NpAs2 (P4/nmm): calculated and measured properties

### Volume
| source | value | notes |
|---|---|---|
| PET-OMat-S (machine-learned potential) | 21.1 Å³/atom | calculated |
| r²SCAN | 21.9 Å³/atom | calculated |
| PBEsol | 20.14 Å³/atom | calculated |
| LDA | 19.64 Å³/atom | calculated |
| PBE | 21.27 Å³/atom | calculated |
| r2SCAN+rVV10 | 21.66 Å³/atom | calculated |
| measured | 20.95 Å³/atom | diffraction |

### Lattice constant c
| source | value | notes |
|---|---|---|
| PBEsol | 7.913 Å | calculated |
| measured | 8.115 Å | ZrSiS type |
| measured | 8.137 Å | diffraction |

### Lattice constant a
| source | value | notes |
|---|---|---|
| PBEsol | 3.908 Å | calculated |
| measured | 3.93 Å | diffraction |
| measured | 3.962 Å | ZrSiS type |